Formula	Symmetry	Case	Functional	Remark	Computed band gap [eV]	measured
Ba2BiTaO6	#148	(10-10) biaxial strain, ε = +2%	r2SCAN meta-GGA	doubtful: the cells may differ in a second way, such as a distortion that only some of them made, so their differences needn't come from the stated change	2.8	Ba2BiTaO6 (R-3): band gap = 3.2 eV (film, 40 nm, optical absorption)
Sc2InAl3N6	#164	(0001) biaxial strain, ε = +1.6%	SCAN	-	1.7	-
ZnTiN2	I-42d	+4.5% biaxial strain in the (001) plane, other dimensions held	HSE06 hybrid DFT	-	2.9	-
Cs2Al2P2S	#12	(001) biaxial strain, ε = -1%	HSE06 hybrid DFT	-	2.6	-
inverse Heusler Mn2RuSn	#216	-1.5% biaxial strain parallel to (111), zero out-of-plane strain	HISS	-	0.0	-
Ga3BN3P	P3m1	-	HSE06 hybrid DFT	-	1.4	-
MgCdVO4	#8	-	revPBE0	-	4.0	-
SnSi4Ge2C	Cm	-3% biaxial strain in the (001) plane	HSE06 hybrid DFT	-	0.0	-